DFT results

Rh₃As₂ (P-4m2) by HSE06 -> calculated VBM–CBM gap 0.00 eV
Mg₂CdZnO₄ (Amm2) by r²SCAN+rVV10 -> calculated VBM–CBM gap 1.80 eV
Ga₂AlP₃ (I-4m2), +3% biaxial strain in the (001) plane by r2SCAN -> calculated VBM–CBM gap 1.52 eV
SrAl2P2 (R-3m), on the lattice of SrIn2P2 by HSE06 -> calculated VBM–CBM gap 0.93 eV
InAl₄P₄Sb (R3m), +1.5% uniaxial strain along [11-20] by HSE06 -> calculated VBM–CBM gap 0.83 eV
SrRu2S4O2 (C2), +1% biaxial strain in the (001) plane by HSE06 -> calculated VBM–CBM gap 0.00 eV
BaAl₂GaSi (I4mm) by r2SCAN -> calculated VBM–CBM gap 0.00 eV
ScGaAl₂N₄ (Pm) by mBEEF -> calculated VBM–CBM gap 3.56 eV
CrAu₄ (C2/m), +1.5% biaxial strain in the (001) plane by HSE06 -> calculated VBM–CBM gap 0.00 eV
Fr₂ZnF₅ (P4/mmm), +2% uniaxial strain along [110], other dimensions held by HSE06 -> calculated VBM–CBM gap 0.00 eV
Y₂Cu₂Zn (Immm), on the lattice of Y2Pt2Zn by HSE06 -> calculated VBM–CBM gap 0.00 eV
NaIn₂GaI₄ (P2/m) by evGW0@PBEsol -> calculated VBM–CBM gap 2.11 eV
rubidium aluminate (I-42d) by evGW0@PBEsol -> calculated VBM–CBM gap 6.54 eV
4H-carborundum, +1.5% shear strain between [0001] and [1-100] by HSE06 -> calculated VBM–CBM gap 3.09 eV [expt.: unstrained SiC (4H polytype, P63mc): band gap 3.26 eV]
InNbF₆ (Fm-3m) by evGW0@PBEsol -> calculated VBM–CBM gap 8.13 eV
antiperovskite Mg₃NAs (Pm-3m), at 5 GPa by PBEsol0 -> calculated VBM–CBM gap 3.00 eV
NaYIn₂Br₆ (R3) by r2SCAN -> calculated VBM–CBM gap 3.69 eV
Hf₂GeN (P6₃/mmc), +1.2% biaxial strain in the (0001) plane by LAK -> calculated VBM–CBM gap 0.00 eV
AgZnAsO4 (I-4), +0.75% biaxial strain in the (001) plane by HLE16 -> calculated VBM–CBM gap 3.22 eV
Y2ScInN4 (P4/mmm), -1% biaxial strain in the (001) plane by HSE06 -> calculated VBM–CBM gap 0.85 eV
hexagonal cobaltous sulfide by HSE06 -> calculated VBM–CBM gap 0.00 eV
TaNbCo₆Al₄ (I4/mmm) by AM05 -> calculated VBM–CBM gap 0.00 eV
TaPt2SSe5 (P3m1), +1.6% biaxial strain in the (0001) plane by HSE12+SOC -> calculated VBM–CBM gap 0.00 eV
AuAsO₂ (P2₁/m), -1.6% biaxial strain in the (001) plane by LDA -> calculated VBM–CBM gap 1.34 eV
CaLa2Te3 (P-3m1), +5.4% shear strain between [0001] and [1-100] by HSE06 -> calculated VBM–CBM gap 0.00 eV
CsAuCdSe₂ (Cmme) by HSE06 -> calculated VBM–CBM gap 2.73 eV
Cs3RbTe2 (P-4m2), +1.5% biaxial strain in the (001) plane by LDA -> calculated VBM–CBM gap 1.66 eV
WRu3 (Pm-3m) by r2SCAN -> calculated VBM–CBM gap 0.00 eV
Cd₃ZnS₄ (P-43m) by r2SCAN -> calculated VBM–CBM gap 1.74 eV
Cd₆S₅Te (P3m1) by HSE06 -> calculated VBM–CBM gap 0.70 eV
HfZrTi₂N₄ (Pmmm) by HSE06 -> calculated VBM–CBM gap 0.00 eV
Ti₂RuZn (P4/mmm), +2% uniaxial strain along [001], other dimensions held by HSE06 -> calculated VBM–CBM gap 0.00 eV